ErGa2 (P6/mmm): theory against experiment

Volume
- lab: 20.26 Å³/atom (diffraction)
- lab: 20.66 Å³/atom (diffraction)
- calculated, GGA-PBEsol: 19.43 Å³/atom
- calculated, GGA-PBE: 20.6 Å³/atom
- calculated, r²SCAN: 20.17 Å³/atom

Lattice constant c
- lab: 4.016 Å (diffraction)
- calculated, GGA-PBEsol: 3.527 Å

Lattice constant a
- lab: 4.18 Å (diffraction)
- lab: 4.23 Å (diffraction)
- calculated, GGA-PBEsol: 4.362 Å